* BaAg2Se2 (I4/mmm): DFT-LDA Hill-averaged shear modulus G_H 25.50 GPa, Young's modulus (Voigt–Reuss–Hill average) 67.76 GPa, C11 104.0 GPa, C12 43.40 GPa, C13 48.33 GPa
* ordered Cd0.25Zn0.75S0.75Se0.25 (P3m1), under biaxial strain of +1.5% in the (0001) plane: WC computed E_g 1.26 eV
* YBaCuCrO5 (P4mm): DFT (PBEsol) net magnetic moment μ 0.31 Bohr magnetons per atom
* SrPbTi2O6 (P4/mmm), under biaxial strain of +2% in the (001) plane: DFT-LDA (remark: doubtful) average electron effective mass 0.61 m_0
* Li3AlGa2S3Se3 (Cm), on the lattice of In3AlGa2S3Se3: DFT-LDA computed E_g 0.92 eV
* PdAu6CuIn2 (P3m1): MACE-MPA-0 (machine-learned potential) formation energy from the elements -0.05 eV/atom
* FeCoO4, sheet, +4% biaxial strain in its plane: r2SCAN meta-GGA net magnetic moment μ 0.50 Bohr magnetons per atom
* InAlPAs (P3m1), -1.6% biaxial strain in the (0001) plane: DFT (PBE) lowest zone-center optical phonon frequency (negative if imaginary) 64.13 cm-1
* InAuSb2 (P3m1): DFT (PBEsol) (remark: doubtful) V/N 31.0 A^3/atom
* γ-silicon nitride (Fd-3m), under biaxial strain of -1.2% in the (001) plane: HSE06@PBE computed E_g (direct) 4.686 eV [expt.: unstrained Si3N4 (γ, spinel, Fd-3m): band gap = 5.05 eV]
* SmAuGa3 (I-4m2): MACE-MPA-0 (machine-learned potential) formation energy from the elements -0.58 eV/atom
* Cs2Cd3N2Se (P6/mmm): MACE-MPA-0 (machine-learned potential) bulk modulus B_0 28 GPa
* WTaCo6 (P-6m2): MACE-MPA-0 (machine-learned potential) V/N 11.9 A^3/atom
* ordered Cd0.5Zn0.5Te (R3m), (0001)-plane biaxial strain: -4.5%, cell clamped out of plane: DFT (PBEsol) mean NN distance 2.598 angstrom, shortest Zn–neighbor distance in the first coordination shell 2.558 angstrom, maximum first-shell Zn–neighbour separation r_max 2.577 angstrom
* CrMoN2 (P4/mmm): LDA (VWN) computed E_g 0.00 eV
* CsAuBr3 (C2/m): DFT (PBE) (remark: doubtful) computed E_g 0.65 eV [expt.: CsAuBr3 (I4/mmm): band gap = 1.6 eV (optical measurement)]